First-principles data

Task: estimate the r²SCAN result for the (100) surface of Sr2MnTeO6 [I4/m] (8.4 Å film) (remark: not the ground state).
Answer: magnetization M 0.4 Bohr magnetons per atom

Q: What does r²SCAN give for a Sb-on-Se substitution in ordered HgSe0.25Te0.75 [P-4m2] (site fraction 1/4) (remark: doubtful)?
A: The total spin magnetic moment of the cell is 0.492 μ_B and the maximum local spin moment is 0.055 μ_B.

Q: What does SG4 give for the neutral Ru vacancy in Sc3RuAg2 [P4/mmm] (24-atom supercell, elemental reference states) (remark: doubtful: it includes the strain energy of another functional's geometry)?
A: The E_f is 2.0 eV.

Q: What does rev-vdW-DF2 give for Bi substituting for Sn in SnTiNb2S8 [C2] (1 in 4)?
A: The mean density of states in a window of roughly ±0.4 eV centred on EF is 0.435 states/eV per atom.

Q: What does MGGAC give for the (110) surface of InBN2 [I-42d] (9.5 Å film)?
A: The IP is 5.2 eV.

Task: estimate the r²SCAN result for PdCu [R-3m].
Answer: formation enthalpy -0.1 eV/atom
Measurements on PdCu (Pm-3m) find a formation enthalpy of -25.3 kJ/mol.

Task: estimate the rev-vdW-DF2 result for a neutral In vacancy (site 3 of 5) in Ba2AgIn7 [P-4m2] (30-atom cell, from the pure elements) (remark: doubtful: it includes the strain energy of another functional's geometry).
Answer: E_f 0.7 eV

Task: estimate the PET-OMat-S (machine-learned potential) result for Sc2NiAl4Ge2(101) surface [I4/mmm] (7.8 Å thick film).
Answer: surface energy 1.2 J/m2

Q: What does LAK give for a neutral Al-on-Rh antisite in RuRhAl2 [Fm-3m] (32-atom cell, from the pure elements) (remark: doubtful: it includes the strain energy of another functional's geometry)?
A: The E_f is 1.5 eV.

Task: estimate the EV93 result for a Mn-on-Pd substitution in NbPd2 [Immm] (10% Mn-doped).
Answer: mean density of states in a window of roughly ±0.4 eV centred on EF 0.689 states/eV per atom, near-EF spin polarization -10.21 %, total spin magnetic moment of the cell 3.474 μ_B and maximum local spin moment 3.406 μ_B

Task: estimate the PET-OMAD-S (machine-learned potential) result for the neutral Cu vacancy in Ti4Rh5Cu [P4/mmm] (40-atom supercell, elemental reference states).
Answer: E_f 0.9 eV

Q: What does DD-RSH-CAM give for a vanadium-on-Si substitution in hafnon (hafnium(IV) silicate) (site fraction 1/8) (remark: doubtful)?
A: The calculated widest gap in the density of states around EF is 5.769 eV.
When undoped HfSiO4 (amorphous) is measured, the band gap is 6.0 eV.

Q: What does HSE06 give for a neutral native Mg interstitial in Mg2AgGeTe4 [I-42m] (32-atom supercell, elemental reference states) (remark: doubtful: it includes the strain energy of another functional's geometry)?
A: The E_f is -1.6 eV.

Q: What does HSE06 give for ErGa [Cmcm]?
A: The calculated energy gap is 0.0 eV.

Task: estimate the OFR2 result for neutral In on the Sb site (site 4 of 4) in In5AlAs2Sb4 [Pmm2] (24-atom supercell).
Answer: mean density of states in a window of roughly ±0.4 eV centred on EF 0.410 states/eV per atom

Task: estimate the r²SCAN result for PdAl2 [Fm-3m].
Answer: a 5.903 angstrom, crystallographic density Dx 5.180 g/cm³, mean nearest-neighbor separation 2.556 angstrom and shortest interatomic distance d_min 2.556 angstrom

Q: What does HSE06 give for the (110) surface of Ni3AgAl4 [P4/mmm] (6.1 Å film) (remark: doubtful)?
A: The mean density of states in a window of roughly ±0.2 eV centred on EF is 0.332 states/eV per atom.

Task: estimate the r²SCAN result for a neutral Ta interstitial in Ta7NbN4 [P3m1] (48-atom cell).
Answer: mean density of states in a window of roughly ±0.4 eV centred on EF 0.430 states/eV per atom

Q: What does PET-MAD-S 1.6+D3(BJ) (machine-learned potential) give for CuInSnSe4 [I-4]?
A: The formation enthalpy is -0.5 eV/atom.

Task: estimate the HSE06 result for PdNiAu2Sn6 [P2_1/c] (remark: doubtful: it includes the strain energy of another functional's geometry).
Answer: formation enthalpy -0.2 eV/atom

Task: estimate the PBEsol result for CdZn3S3Te(010) surface [Cm] (9.9 Å thick film).
Answer: surface energy 0.2 J/m2

Task: estimate the MACE-MPA-0 (machine-learned potential) result for La3Li3Bi3Sb [Cc].
Answer: B0 41 GPa

Task: estimate the OFR2 result for TiRu5Al4 [P4/mmm].
Answer: mean density of states in a window of roughly ±0.2 eV centred on EF 0.726 states/eV per atom

Q: What does BLYP give for YbPb3(111) surface [Pm-3m] (5.6 Å thick film) (remark: doubtful: it includes the strain energy of another functional's geometry)?
A: The surface energy is 0.2 J/m2.

Q: What does PBEsol give for a (010) film of MgHgS2 (about 9 Å thick (on the ordered crystal's own axes), with Cd for the outermost Hg)?
A: The calculated energy gap is 1.5 eV.

Task: estimate the rev-vdW-DF2 result for NbS2H [R3m] (remark: without LO-TO splitting).
Answer: top zone-centre optical mode 1434 cm⁻¹

Task: estimate the HSE06 result for TaNiGe(100) surface [Pnma] (9.3 Å thick film).
Answer: work function φ 4.8 eV

Q: What does PBEsol give for Ba substituting for La (12-fold site) in La2Sn5 [P2/m] (1 in 8)?
A: The mean density of states in a window of roughly ±0.4 eV centred on EF is 0.507 states/eV per atom.

Task: estimate the LDA result for YCu2Si2(100) surface [I4/mmm] (5.9 Å thick film).
Answer: mean density of states in a window of roughly ±0.2 eV centred on EF 0.548 states/eV per atom

Q: What does r²SCAN give for Cs2NaTiCl6(110) surface [Fm-3m] (7.3 Å thick film)?
A: The EA is 3.8 eV.

Q: What does EV93 give for In3GaN2As2(010) surface [Cm] (5.7 Å thick film)?
A: The EA is 3.8 eV.

Q: What does BLYP give for a S-on-N substitution in Hf4ZnSnN2 [P-6m2] (site fraction 1/8)?
A: The mean density of states in a window of roughly ±0.4 eV centred on EF is 0.385 states/eV per atom.